Calculated properties

Al₄NP₂As in Pm by PBEsol → calculated band gap E_g 0.0 eV
Li₂CdSiSe₄ in I-42m by M05 → calculated band gap E_g 3.9 eV
Co₃Cu₂AgIn₂ in R3m by PBEsol → calculated band gap E_g 0.0 eV
B-ditantalum pentoxide, -1% (100) biaxial strain by GW (G0W0 from HSE06) → calculated band gap E_g 5.0 eV [experiment: Ta2O5 (phase not stated): band gap 4.0 eV (n-type)]
Rh₂ZnPdBi₈ in Cmmm by r2SCAN+D3(BJ)-ATM → calculated band gap E_g 0.0 eV
CsKAs3 in Fmmm, on the lattice of CsKSb3 by HSE06 → calculated band gap E_g 0.9 eV
PtAg in R-3m, +0.5% (0001) biaxial strain by PBEsol → calculated band gap E_g 0.0 eV
MgSnS₂ in Pmmm by rSCAN → calculated band gap E_g 0.0 eV
TiNbSe₂Te₂ in P3m1 by HISS → calculated band gap E_g 0.0 eV
brookite titanium(IV) oxide in Pbca, -0.75% strain applied along the [100] axis by r2SCAN → calculated band gap E_g 2.7 eV [experiment: unstrained TiO2 (brookite, Pbca): band gap 3.0 eV]
Ba₂LaTaO₆ in C2/m by mBJ → calculated band gap E_g 4.8 eV
C10H8Br2F2N2Pd in P-1, at 0.5 GPa by HSE06 → calculated band gap E_g 3.5 eV
bismuth disulfide (BiS₂) in C2/m, +0.8% strain applied along the [001] axis by r2SCAN+D3(BJ) → calculated band gap E_g 1.4 eV [experiment: BiS2 (monoclinic high-pressure phase, C2/m): band gap 1.1 eV (powder, UV-Vis-NIR spectroscopy)]
ScFeC₂ in Amm2, +0.8% (001) biaxial strain by HSE06 → calculated band gap E_g 0.0 eV
Ti₂NiAl₃ in R-3m by HSE06 → calculated band gap E_g 0.0 eV
zirconium(IV) selenide (ZrSe₂) in R-3m by vdW-DF2 → calculated band gap E_g 0.5 eV [experiment: ZrSe2 (1T, P-3m1): band gap 1.1 eV]